| crystal | space group | system | functional | result | expt. |
|---|---|---|---|---|---|
| tetragonal BaSrCo4P8 | #123 | under biaxial strain of +1% in the (001) plane | r²SCAN | density of states within about 0.4 eV of the Fermi energy 0.542 states/eV per atom; mean in-plane stress (negative in compression) 2.144 GPa | - |
| Cu3Au-type VIr3 | - | under 2 GPa pressure | BEEF-vdW | atomic volume 14.1 Å3/atom | VIr3 (Pm-3m) at ambient pressure: volume 13.83 Å³/atom (diffraction) |